First-principles data

Within LAK, a (001)-oriented surface of ordered Sc0.5In0.5N [I41/amd] (film thickness 6.8 Å) is found to have an ionisation energy of 3.93 eV.
A (110)-oriented surface of Ge (germanium) [Ia-3] (7.4 Å thick hydrogen-passivated film) was studied in DFT (PBEsol), where its ionisation energy equals 4.45 eV.
Within DFT (PBE), a (001)-oriented surface of scheelite-type calcium selenate (film thickness 5.8 Å) is found to have an ionisation energy of 7.56 eV.
Within PBE+D3(BJ), a sheet of NbAlN2Br2 [Pm] (1 layer thick) is found to have an ionisation energy of 5.50 eV.
Within DFT (PBEsol), a (11-20)-oriented surface of MgGeN2 (magnesium germanium nitride) [R3m] (film thickness 4.8 Å) is found to have an ionisation energy of 5.16 eV.
Within r2SCAN+D3(BJ), a sheet of ordered GaSe0.5S0.5 [P63mc] (1 layer thick) (remark: doubtful) is found to have an ionisation energy of 6.16 eV.
The (010) surface of Hg2SSe [Cm] (10.6 Å film) was studied in DFT (PBE), where its ionisation energy equals 5.41 eV.
Within DFT (PBEsol), the (100) surface of PdSeS [Pca21] (5.8 Å film) is found to have an ionisation energy of 5.37 eV.
A (11-20)-oriented surface of YSeH [P-6m2] (film thickness 9.5 Å) was studied in LAK, where its ionisation energy equals 5.09 eV.
A sheet of Tl4H3F was studied in HSE03 (remark: doubtful), where its ionisation energy equals 4.84 eV.
A sheet of 3R-MoSe2 [R3m] (2 layers) was studied in DFT-LDA (remark: doubtful), where its ionisation energy equals 5.32 eV.
A (001)-oriented surface of PbI2 (lead(II) iodide) [P42/mnm] (film thickness 9.5 Å) was studied in DFT (PBE), where its ionisation energy equals 6.03 eV.
Within HSE06@PBE, the (11-20) surface of wurtzite SnC [P63mc] (8.9 Å film, hydrogen-capped) is found to have an ionisation energy of 5.10 eV.
Within r2SCAN+D3(BJ), a sheet of Bi2Te2Se [R-3m] (3 ML) is found to have an ionisation energy of 5.11 eV.
A (110) film of InP (indium phosphide) (around 8 Å in thickness) was studied in RPBE, where its ionisation energy equals 5.18 eV.
A (110)-oriented surface of InRbS2 [I-42d] (film thickness 5.2 Å) was studied in DFT (PBEsol), where its ionisation energy equals 4.90 eV.
A sheet of InSbSTe2 [R3m] (2 layers) was studied in DFT-LDA (remark: doubtful), where its ionisation energy equals 5.84 eV.
Within DFT (PBEsol), a (11-20)-oriented surface of ordered In0.4Al0.6Sb [R3m] (film thickness 6.7 Å) is found to have an ionisation energy of 4.82 eV.
A (11-20)-oriented surface of wurtzite boron nitride (film thickness 8.9 Å) was studied in DFT (PBE), where its ionisation energy equals 6.63 eV.
A (010)-oriented surface of ordered Sc0.6Al0.4N [Immm] (film thickness 6.6 Å) was studied in DFT-LDA, where its ionisation energy equals 4.33 eV.
Within DFT (PBE), a (010)-oriented surface of FeAsS (iron arsenic sulfide) [P21/c] (film thickness 11.2 Å) (remark: doubtful) is found to have an ionisation energy of 4.78 eV.
A sheet of WSSe [P-3m1] (4 ML) was studied in PBE+D3(BJ), where its ionisation energy equals 5.18 eV.
Within HSEsol, the (110) surface of Hg2SeTe [Pmc21] (11.6 Å film) is found to have an ionisation energy of 5.58 eV.
Within r2SCAN+D3(BJ)-ATM, a (010)-oriented surface of Si4CGe3 [Cm] (film thickness 3.7 Å) is found to have an ionisation energy of 5.22 eV.
Within r2SCAN meta-GGA, the (010) surface of monoclinic Li2ZrO3 [C2/c] (4.5 Å film) is found to have an ionisation energy of 4.92 eV.
Within DFT (PBEsol), a (11-20)-oriented surface of Al2NP [P3m1] (film thickness 3.5 Å) is found to have an ionisation energy of 5.76 eV.
A (110)-oriented surface of chalcopyrite SnMgP2 (film thickness 4.2 Å) was studied in DFT (PBEsol), where its ionisation energy equals 5.54 eV.
A (001)-oriented surface of ZrS2 (zirconium disulfide) [P21/c] (film thickness 12.4 Å) was studied in HSE06@PBE, where its ionisation energy equals 5.93 eV. Experimentally, ZrS2 (P-3m1) has an ionisation energy of 6.9 eV (single crystal, (001) face, photoemission threshold).
The (110) surface of AlTaO4 [I41md] (9.2 Å film) was studied in r2SCAN meta-GGA, where its ionisation energy equals 8.28 eV.
Within PBEsol+D3(BJ), a sheet of matlockite-type calcium hydride bromide (1 layer thick) is found to have an ionisation energy of 6.97 eV.
A sheet of ordered HfSe0.75S1.25 [Cm] (2 ML) was studied in PBE+D3(BJ), where its ionisation energy equals 5.85 eV.
Within PBE+D3(BJ), a sheet of CuLiBr2 [P-4m2] (2 ML) is found to have an ionisation energy of 5.46 eV.